{"compound": "LuSc2Pt4In", "space_group": "#123", "method": "r²SCAN", "V/N [Å3/atom]": 18}
{"compound": "FeO2H", "space_group": "#194", "method": "r2SCAN+rVV10", "V/N [Å3/atom]": 9, "measured": "FeO2H (Cmc21): volume 9.31 Å³/atom (diffraction)"}
{"compound": "LiTcO4", "space_group": "#227", "method": "r²SCAN", "V/N [Å3/atom]": 13}
{"compound": "YFe2Co3", "space_group": "#65", "method": "r²SCAN", "V/N [Å3/atom]": 14}
{"compound": "Co2Ge", "space_group": "#62", "method": "r²SCAN", "V/N [Å3/atom]": 11}
{"compound": "Nb4Ru2C", "space_group": "#123", "method": "r2SCAN+rVV10", "V/N [Å3/atom]": 15}
{"compound": "NaScCoH5", "space_group": "#129", "method": "r²SCAN", "V/N [Å3/atom]": 9}
{"compound": "W5CoC6", "space_group": "#189", "system": "spin-unpolarized", "method": "r²SCAN", "V/N [Å3/atom]": 10}